Compound; Symmetry; Functional; Cell volume per atom [Å^3/atom]; experiment
Ta3FeRh2; P4/mmm; r2SCAN; 15.1; -
KAu2; Imma; r2SCAN+SOC; 24.9; KAu2 (P63/mmc): volume = 22.34 Å³/atom (diffraction)
VSnTaS6; P3m1; rVV10; 20.6; -
Cu2O3; Fdd2; PBEsol; 9.7; -